With PBEsol, we obtain for MoSn2 [P6222, hexagonal] (-1.6% biaxial strain in the (0001) plane) a lattice constant a of 5.095 Å, a lattice constant c of 7.489 Å, a density of 9.863 g/cm³, a mean distance to the nearest neighbour of 2.893 Å, a shortest distance from Sn to its first shell of neighbours of 2.893 Å and a longest distance from Sn to its first shell of neighbours of 2.980 Å.
With PET-OMat-S (machine-learned potential), we obtain for NbPb4Sc [I422, tetragonal] an energy of formation of 0.03 eV per atom.
Calculations on HfVSn2S8 [C2/m] with MACE-MPA-0 (machine-learned potential) yield an energy of formation of -0.75 eV per atom.
With PET-OMat-S (machine-learned potential), we obtain for F4FeMn [Cmmm, orthorhombic] a volume of 13.3 Å³ per atom.
With PET-OMAD-S (machine-learned potential), we obtain for TlInSeTe [Ima2] (+1% biaxial strain in the (010) plane) an energy relative to the unstrained cell of 0.940 meV/atom and a mean in-plane stress, positive in tension of 0.499 GPa.
With SCAN, we obtain for Al2CoRh [P4/mmm, tetragonal] a density of states within about 0.2 eV of the Fermi level of 0.331 states/eV per atom and a mean Fermi velocity of 3.763 10⁵ m/s.
With PBEsol, we obtain for CaHfS3 [P3m1, trigonal] (remark: without LO-TO splitting) a top optical phonon of 367 cm⁻¹.
With LDA, we obtain for GeSiSn2 [Pmm2, orthorhombic] (+1.5% biaxial strain in the (001) plane) (remark: doubtful) a density of states within about 0.2 eV of the Fermi level of 0.076 states/eV per atom.
Calculations on Se [P3121] (+4.5% shear strain between [11-20] and [1-100]) with PBE+D3 yield an energy relative to the unstrained cell of 1.574 meV/atom and a shear stress of 0.441 GPa.
With HSE06, we obtain for Ge2O6TiZr [P4mm, tetragonal] a calculated smallest direct gap of 3.611 eV.
With LDA, we obtain for wurtzite AlAs [P63mc] (-1.5% biaxial strain in the (0001) plane) a strain normal to the (0001) plane of 0.765 %.
With TASK, we obtain for KLaO6Sn2 [P4/mmm, tetragonal] (-1.5% uniaxial strain along [001]) a calculated band gap of 3.14 eV.
With PBE, we obtain for CdMgO4Zn2 [P3m1, trigonal] (-0.5% biaxial strain in the (0001) plane) a strain normal to the (0001) plane of 0.424 %.
Calculations on AuO2Sb [R-3m, rhombohedral] with PBE yield a density of states within about 0.2 eV of the Fermi level of 0.574 states/eV per atom and a mean Fermi velocity of 3.506 10⁵ m/s.
Calculations on cubic SrTiO3 [Pm-3m] with MACE-MPA-0 (machine-learned potential) yield an energy relative to the P63/mmc structure of -41.98 meV/atom.
With PBEsol, we obtain for F3LiTa [P63/mmc, hexagonal] (-1.6% uniaxial strain along [1-100]) a mean transverse strain of 0.724 %.
Calculations on Fe4CoNi [Pm] with vdW-DF-C09 (remark: doubtful: it includes the strain energy of another functional's geometry) yield an energy of formation of 0.02 eV per atom.
With PBEsol, we obtain for PtAgCuAl [Pmmm] a bulk modulus of 171 GPa.
In the lab, O3PbSn (Fd-3m) shows a volume of 15.39 Å³/atom (diffraction). Calculations on O3PbSn [Amm2, orthorhombic] with optB88-vdW yield a volume of 14.5 Å³ per atom.
As measured, unstrained O2Zr (tetragonal, P42/nmc) has a band gap of 5.8 eV. With HSE06@PBE, we obtain for tetragonal O2Zr (-3.6% biaxial strain in the (110) plane) a calculated band gap of 5.78 eV.
Calculations on GeO4Si [P63, hexagonal] (at 3 GPa) with WC yield a mean electron mass of 0.55 electron masses.
Calculations on As4Cr3Mo [P2/m, monoclinic] with MACE-MPA-0 (machine-learned potential) (remark: doubtful: it relaxed to a cell whose proportions differ from the given one's by over 8%; without LO-TO splitting) yield a top optical phonon of 258 cm⁻¹.
Calculations on PbSe5Sn4 [I4/mmm, tetragonal] (+1.2% biaxial strain in the (001) plane) with PBE yield a volume of 29.3 Å³ per atom.
Calculations on Na5LiS6 [Amm2] (-2.25% biaxial strain in the (001) plane, other dimensions held) with PBE yield a hole mass (harmonic mean over directions) of 0.945 m_e, an energy relative to the unstrained cell of 4.637 meV/atom and a mean in-plane stress, positive in tension of -1.597 GPa.